Simulation summary

- sodium scandium hydride Na2ScH4 [R-3m]: r2SCAN+rVV10 volume per atom 14.5 Å^3/atom
- cesium zinc gold chloride CsZnAuCl4 [C2]: r2SCAN+rVV10 volume per atom 30.8 Å^3/atom
- Tl3PO3S [P63]: r2SCAN+rVV10 volume per atom 21.7 Å^3/atom
- mercury platinum oxide HgPtO2 [C2/m]: r2SCAN+D4 volume per atom 14.8 Å^3/atom
- zirconium ruthenium hydride ZrRuH3 [Pm-3m]: r2SCAN volume per atom 8.8 Å^3/atom
- strontium calcium silicide SrCaSi [Pnma]: r2SCAN+rVV10 volume per atom 29.9 Å^3/atom; vs observed: volume = 30.63 Å³/atom (diffraction)
- scandium thiophosphate (ScPS4) [P-1]: r2SCAN+rVV10 volume per atom 22.0 Å^3/atom
- lithium thorium aluminum silicide LiTh2AlSi2 [P-6m2]: r2SCAN volume per atom 21.4 Å^3/atom
- TlAsO4 [I-4]: r2SCAN volume per atom 17.3 Å^3/atom
- Bi3NaO4I2 [Cm]: HSE06 volume per atom 21.6 Å^3/atom
- sodium tin phosphide NaSnP [R3m]: r2SCAN volume per atom 26.0 Å^3/atom
- Ca-Tl-Ga compound CaTlGa [P-6m2]: r2SCAN volume per atom 24.6 Å^3/atom
- yttrium mercury oxide Y2HgO2 [I4/mmm]: r2SCAN volume per atom 18.5 Å^3/atom
- Li-Mg-Tl compound Li2MgTl [F-43m]: r2SCAN volume per atom 19.6 Å^3/atom; vs observed: Li2MgTl (Fm-3m): volume = 19.68 Å³/atom (diffraction)
- ZnF3 [I4/mcm]: PBEsol volume per atom 13.4 Å^3/atom
- Cs2ZnSiTe4 [I-42m]: r2SCAN+rVV10 volume per atom 36.0 Å^3/atom
- yttrium oxide Y2O [I41/amd]: r2SCAN volume per atom 20.1 Å^3/atom
- zirconium silicon selenide (ZrSiSe) [P4/nmm]: PBEsol volume per atom 18.0 Å^3/atom; vs observed: volume = 18.30 Å³/atom (diffraction)
- strontium lanthanum niobium oxide SrLaNbO4 [I4mm]: r2SCAN+rVV10 volume per atom 14.6 Å^3/atom
- Ca-Mg-Cd compound Ca2Mg2Cd7 [Ibam]: PBEsol volume per atom 23.2 Å^3/atom
- Fe-Pt-Ga compound Fe3Pt2Ga [Cmmm]: r2SCAN+rVV10 volume per atom 13.4 Å^3/atom
- cobalt tantalum oxide CoTaO4 [I41md]: r2SCAN volume per atom 10.2 Å^3/atom
- SnCa4SeS4 [I4/m]: r2SCAN volume per atom 24.1 Å^3/atom
- manganese palladium arsenide MnPdAs2 [P-3m1]: r2SCAN volume per atom 17.2 Å^3/atom